Simulation summary

[r2SCAN] (001) FeCoP2 surface in P21/m, no spin: surface energy per unit area = 1.88 J/m^2
[r2SCAN+rVV10] KTaO3 in Pm-3m: volume = 12.6 Å^3/atom [expt.: volume = 12.69 Å³/atom (298 K, diffraction)]
[r2SCAN] Li4Zn3S5 in I-4m2, (103) surface (remark: may be polar): surface energy per unit area = 0.57 J/m^2
[r2SCAN] YZrGa4 in I-4m2, (001) surface: surface energy per unit area = 0.73 J/m^2